First-principles data

According to r2SCAN, for the best-conducting or the mean polarisation, Ho3Pd2Ga9 (space group Immm) (remark: above a zero of ε1 at 0.96 eV that is too damped to count) has an energy of the lowest plasmon for the best-conducting or the mean polarisation of 14.62 eV.
According to DFT (r2SCAN), rock-salt CoO (space group Fm-3m) has a magnetic moment of 0.0 μB/atom.
At the hybrid DFT (HSE06) level, Al2(C8H22N2)(PO4)2F2 (space group P-1) shows a computed least direct gap of 7.30 eV.
According to DFT (r2SCAN), NdFe2Ge2 (space group I4/mmm) (remark: 4f moments left out) has a largest atomic moment of 2.82 μB, a magnetisation of 0.71 T, a size of the spin polarisation at Fermi level of 28 % and a lead of parallel spins over the best other order of 22 meV per magnetic atom. Experimentally, NdFe2Ge2 (I4/mmm) has a saturation moment per atom of 0.64 μB (in a saturating field, along c, 2 K, SQUID magnetisation at 55 kOe).
At the r2SCAN+rVV10 level, BiInS2 (space group Pmc21) shows a magnetic moment of 0.0 μB/atom.
According to hybrid DFT (HSE06), chalcopyrite AgAlS2 (space group I-42d) has a computed least direct gap of 3.19 eV. In the lab, it shows a band gap of 3.13 eV (single crystal, room-temperature gap).
According to first-order quasi-harmonic phonons in HSE06 (with r2SCAN's k-mesh correction), MgZnS2 (space group P-4m2) has a volume at 300 K with vibrations by HSE06 of 21.53 Å³ per atom and a share of the positive part of the expansion at 300 K that modes with a negative Grüneisen parameter cancel, by HSE06 of 20 %.
At the DFT (r2SCAN) level, Zr9Mo4O3 (space group P63/mmc) shows a depth of absorption at 30.4 nm by TDDFT of 8.4 nm, a depth of absorption at 58.4 nm by TDDFT of 15.2 nm, a reflectance at 30.4 nm by TDDFT of 3.29 % and a reflectance at 58.4 nm by TDDFT of 7.5 %.